Computed values

crystal & space group & system & theory & remark & result & observed \\
\hline
In4AsN3 & P-43m & - & PET-OMAD-S (machine-learned potential) & - & Hill shear modulus 34.07 GPa; Hill-averaged Young's modulus 91.85 GPa; highest zone-center phonon frequency of the computed cell 469.7 cm^-1; alloy formation enthalpy from the F-43m parent compounds InAs and InN 166.3 meV per atom; ν_VRH 0.348; theoretical Vickers hardness (Hv, empirical model) 5.144 GPa & - \\
vanadium (V) & Im-3m & (110)-plane biaxial strain: +0.75% & GGA-PBEsol & - & electron mean free path at 300 K 1.598 nm & - \\
wurtzite silver(I) iodide & - & - & HSE06@PBE & - & calculated minimum direct band gap 2.451 eV & band gap 2.8 eV \\
Al1 C2 Mo1 & P-6m2 & - & GGA-PBEsol & - & intrinsic resistivity at 300 K 10 μΩ cm & - \\
ordered Sn0.25Si0.75 & P-4m2 & uniaxially strained by -2.4% along [100] & PET-OMat-S (machine-learned potential) & - & energy difference ΔE with respect to the unstrained lattice 4.868 meV per atom; uniaxial stress (tension positive) -2.780 GPa & - \\
Ga1 N3 Sc1 Y1 & P3m1 & - & PET-OMAD-S (machine-learned potential) & - & C44 71.59 GPa; ν_VRH 0.330; longitudinal wave velocity of the polycrystalline aggregate 6.933 km/s; polycrystalline shear wave velocity 3.495 km/s; ΘD (elastic) 515.9 K & - \\
Hg1 Na2 O2 & I4/mmm & (001)-plane biaxial strain: -3% & GGA-PBEsol & - & bulk modulus 59 GPa & - \\
Au1 Y1 & Pm-3m & at the lattice parameters of LuAu & RPBE & - & density of states within about 0.2 eV of the Fermi energy 0.599 states/eV per atom; Fermi-surface average of vF 6.045 10⁵ m/s; intraband plasma frequency ωp (isotropic average) 5.296 eV; direction-averaged ρλ 12.28 10⁻¹⁶ Ω m² & - \\
B1 C1 Hf2 & R-3m & - & r²SCAN & - & resistivity–mean free path product in the basal plane 8.711 10⁻¹⁶ Ω m²; out-of-plane (c-axis) ρλ product 17.43 10⁻¹⁶ Ω m² & - \\
ZB gallium(III) arsenide & - & - & GGA-PBEsol & - & average electron effective mass 0.02 m₀ & electron mass 0.067 m_e (zinc blende, 0 K) \\
AuCu3-type YIn3 & Pm-3m & (001)-plane biaxial strain: +1% & r²SCAN & without LO-TO splitting & highest optical phonon frequency at Γ 162 cm^-1 & - \\
CaCN2 & R-3m & - & LDA & - & lowest zone-center optical phonon frequency (negative if imaginary) 262.7 cm^-1 & - \\
magnesium germanium nitride (MgGeN2) & P3m1 & - & PET-MAD-S 1.6 (machine-learned potential) & without LO-TO splitting & highest optical phonon frequency at Γ 850 cm^-1 & - \\
ordered CuI0.25Cl0.75 & P-43m & - & PET-OMAD-S (machine-learned potential) & - & bulk modulus 57 GPa & - \\
Ca4Se3S & Pm-3m & - & GGA-PBEsol & - & hole effective mass mh* harmonically averaged over directions 0.392 m₀; Hill shear modulus 36.20 GPa; Hill-averaged Young's modulus 88.79 GPa; highest zone-center phonon frequency of the computed cell 211.7 cm^-1; alloy formation enthalpy from the Fm-3m parent compounds CaS and CaSe 11.88 meV per atom; ν_VRH 0.226 & - \\
TiWCuNi & F-43m & - & EAM (force field) & doubtful: the cell is unstable against strain in DFT & bulk modulus 178 GPa & - \\